[r2SCAN+D3(BJ)] Zr3S2Se4 (P-3m1), +1% biaxial strain in the (0001) plane: volume = 25.0 Å3/atom
[rVV10] AlGa2P3Ge3S3 (P31m): volume = 22.6 Å3/atom
[r2SCAN meta-GGA] AgAuAl2S4 (I-4): volume = 21.0 Å3/atom
[r2SCAN meta-GGA] IrAsTe (P2_13): volume = 19.9 Å3/atom
[SevenNet-l3i5 (machine-learned potential)] La2BiO2 (I4/mmm): volume = 23.9 Å3/atom
[HSE06 hybrid DFT] Al3GaSb3P (R3m): volume = 26.8 Å3/atom
[MACE-MPA-0+D3(BJ) (machine-learned potential)] NaTaOCl4 (C2), -2.4% biaxial strain in the (100) plane: volume = 21.9 Å3/atom
[HSE06 hybrid DFT] MgHg3S3Te (Pmn2_1): volume = 27.3 Å3/atom
[CHGNet 0.3.0 (machine-learned potential)] Cu3Au-type Mn3Ge, -1.2% uniaxial strain along [001]: volume = 12.1 Å3/atom
[PET-OMAD-S (machine-learned potential)] Re3Ru5 (P-6m2): volume = 13.8 Å3/atom
[MACE-MPA-0 (machine-learned potential)] Zr2InN (R-3m): volume = 17.6 Å3/atom
[HSE06 hybrid DFT] CdI2Cl (C2): volume = 46.4 Å3/atom
[r2SCAN+SOC] Pd2LiCd5 (Cmmm): volume = 17.8 Å3/atom
[r2SCAN meta-GGA] MgCdSSe (Pmm2), at 0.5 GPa: volume = 25.4 Å3/atom
[r2SCAN meta-GGA] TiSiC2 (R3m), -1% biaxial strain in the (0001) plane: volume = 11.5 Å3/atom
[DFT-LDA] MgHg2Te3 (Imm2): volume = 33.2 Å3/atom
[HSE06 hybrid DFT] Y2BiO2 (I4/mmm), +4.5% uniaxial strain along [100]: volume = 20.5 Å3/atom
[PET-OMAD-S (machine-learned potential)] NiAlGe (F-43m), at 8 GPa: volume = 13.7 Å3/atom
[HSE06 hybrid DFT] Au2CuAgIn8 (I4/mmm): volume = 23.2 Å3/atom
[DFT-LDA] HfRuTe (F-43m): volume = 19.6 Å3/atom
[mBEEF] tetragonal FeCo: volume = 11.4 Å3/atom [measured: FeCo (Pm-3m): volume 11.66 Å³/atom (diffraction)]
[PET-MAD-S 1.6+D3(BJ) (machine-learned potential)] Hf2S3Se (Pm), -0.75% biaxial strain in the (100) plane: volume = 22.8 Å3/atom
[r2SCAN+rVV10] InSe2 (C2/m): volume = 26.1 Å3/atom
[HSE06 hybrid DFT] α-strontium metasilicate, -1.6% biaxial strain in the (100) plane: volume = 14.7 Å3/atom [measured: unstrained SrSiO3 (C2/c): volume 14.87 Å³/atom (293 K, diffraction)]